## rhombohedral Cd2Be2SeTe3 [#160]
SCAN results
volume: 27 Å³ per atom

## HfZrGe2Se8 [P2]
GGA-PBEsol results
remark: doubtful: it relaxed to a cell whose proportions differ from the given one's by over 8%
volume: 26 Å³ per atom

## trigonal Al2PAs [#156], (0001)-plane biaxial strain: +0.75%
GFN1-xTB (tight binding) results
volume: 22 Å³ per atom

## triclinic Cd4S2TeSe [#1]
Stillinger-Weber (force field) results
volume: 28 Å³ per atom

## hexagonal lanthana [#164]
PBE+D3(BJ) results
volume: 16 Å³ per atom
observed: La2O3 (Ia-3): volume = 18.62 Å³/atom (diffraction)

## wurtzite indium antimonide [#186]
GGA-PBE results
volume: 36 Å³ per atom
observed: InSb (F-43m): volume = 33.98 Å³/atom (diffraction)

## monoclinic Sc2InBN4 [#8], (010)-plane biaxial strain: -1.5%
RPBE results
remark: doubtful: it relaxed to a cell whose proportions differ from the given one's by over 8%
volume: 15 Å³ per atom

## orthorhombic silicon carbide [#44], (001)-plane biaxial strain: -3%
Tersoff (force field) results
remark: doubtful: it relaxed to a cell whose proportions differ from the given one's by over 8%
volume: 10 Å³ per atom
observed: unstrained SiC (R3m): volume = 10.33 Å³/atom (diffraction)